Computed values

cesium fluoride in F-43m | PET-OMat-S+D3(BJ) (machine-learned potential) | bulk modulus: 16 GPa; vs measured: CsF (Fm-3m): bulk modulus = 25 GPa (295 K, average of room-temperature measurements in Landolt-Börnstein)
Ti3Ta3Al2C4 in P3m1 | SevenNet-l3i5 (machine-learned potential) | bulk modulus: 184 GPa